Calculated properties

crystal, space group, case, measured, functional, remark, result
CuZnNI, R3m, -, -, PBE, -, density of states N(E) averaged over approximately EF ± 0.2 eV 0.856 states/eV per atom; average Fermi velocity 2.666 10⁵ m/s
CoAg₂Cu, R3m, -, -, EAM (force field), -, Hill shear modulus 40.35 GPa; VRH Young's modulus 109.4 GPa; elastic modulus C11 193.0 GPa; elastic modulus C12 96.93 GPa; elastic modulus C13 86.56 GPa; elastic modulus C33 207.9 GPa
hexagonal WSi₂, -, -2% equibiaxial strain in (112̄0), -, PET-MAD-S 1.6 (machine-learned potential), -, lowest optical phonon frequency at Γ (imaginary shown as negative) 156.1 1/cm
Li5CrFe4O10, R-3m, -, -, r2SCAN, -, largest on-site spin moment 4.120 μ_B
Fe, Im-3m, started as bcc, "shear modulus = 81.6 GPa (bcc), Young's modulus = 210 GPa (welded), C11 = 230 GPa (bcc)", LDA, -, density of states N(E) averaged over approximately EF ± 0.2 eV 1.044 states/eV per atom; average Fermi velocity 4.201 10⁵ m/s; spin polarization P close to the Fermi level 29.93 %; Hill shear modulus 118.8 GPa; VRH Young's modulus 308.6 GPa; elastic modulus C11 363.1 GPa
Mg3PAs, Cmme, -, -, PBE, -, cell volume per atom 22.9 Å³ per atom
NaBaZrBiO6, P4/nmm, -, -, HSE06@PBE, -, theoretical energy band gap 2.85 eV
AgCuCo, P3m1, -, -, PBEsol, not the ground state, crystal density 9.828 g/cm^3; average nearest-neighbor distance ⟨dNN⟩ 2.532 angstrom; cell length a 2.639 angstrom; c 6.452 angstrom; mean bond length between the Co site and its 12 nearest neighbours 2.618 angstrom
In3Cu5O4, Cm, at 5 GPa, -, SevenNet-0 (machine-learned potential), doubtful: it relaxed to a cell whose proportions differ from the given one's by over 8%, cell volume per atom 15.0 Å³ per atom
BaFe₂HfO₆, R3, -, -, LDA+U, -, largest on-site spin moment 4.070 μ_B
alpha-cristobalite GeO₂, -, -, GeO2 (phase not stated): formation enthalpy = -138.7 kcal/mol (crystalline), r2SCAN, doubtful: it includes the strain energy of another functional's geometry, ΔHf -1.71 eV per atom
rock-salt TaC, Fm3̄m, +3% uniaxial deformation along [001], unstrained TaC (Fm-3m): volume = 11.04 Å³/atom (diffraction), PBE, -, cell volume per atom 11.3 Å³ per atom
NbWSi, P6̄2m, -, -, PBEsol, without LO-TO splitting, highest-frequency Γ mode without LO–TO splitting 487 1/cm
CrSbO₂F₂, C2/c, -, -, PBE+U, -, ΔHf -2.45 eV per atom
HfF₂I₂, Cmmm, -, -, HSE06@PBE, -, theoretical min. direct gap 2.937 eV
RbTaF₃, Pm3̄m, in the unit cell of RbVF₃, -, MACE-MPA-0 (machine-learned potential), -, Hill shear modulus 31.09 GPa; VRH Young's modulus 76.18 GPa; elastic modulus C11 98.28 GPa; elastic modulus C12 20.15 GPa; elastic modulus C44 26.68 GPa; Poisson's ratio (Voigt–Reuss–Hill average) 0.225
MnCo3, R-3m, "-1.5% biaxial strain in the (0001) plane, other dimensions held", -, SevenNet-0 (machine-learned potential), -, strain energy 7.441 meV/atom; mean in-plane stress σ∥ (positive = tensile) -8.655 GPa
FeCoB₂, Amm2, -, -, PBE, -, density of states N(E) averaged over approximately EF ± 0.2 eV 0.632 states/eV per atom; average Fermi velocity 2.053 10⁵ m/s; spin polarization P close to the Fermi level -32.34 %; largest on-site spin moment 1.010 μ_B
AgY₃S₃TeSe, P6̄, -, -, PBEsol, -, cell volume per atom 36.1 Å³ per atom
GeSiCSn, Cm, "+1.5% uniaxial strain along [001], other dimensions held", -, PBE, -, average nearest-neighbor distance ⟨dNN⟩ 2.110 angstrom; smallest first-neighbour distance of silicon 1.812 angstrom; maximum first-shell Si–neighbour separation r_max 1.867 angstrom
Li₄BaN₂, I4₁/amd, -, -, MACE-MPA-0 (machine-learned potential), -, K0 45 GPa
Au₃In₅Sn₃Sb, Amm2, -, -, LDA, -, theoretical energy band gap 0.00 eV
Sn, Ia3̄, -, -, PET-MAD-S 1.6 (machine-learned potential), -, relative energy (diamond lattice taken as zero) 87.12 meV/atom
InC, Fm3̄m, in the unit cell of InN, -, PBEsol, -, density of states N(E) averaged over approximately EF ± 0.2 eV 0.475 states/eV per atom; average Fermi velocity 8.338 10⁵ m/s; Hill shear modulus 78.82 GPa; VRH Young's modulus 209.2 GPa; elastic modulus C11 357.4 GPa; elastic modulus C12 124.2 GPa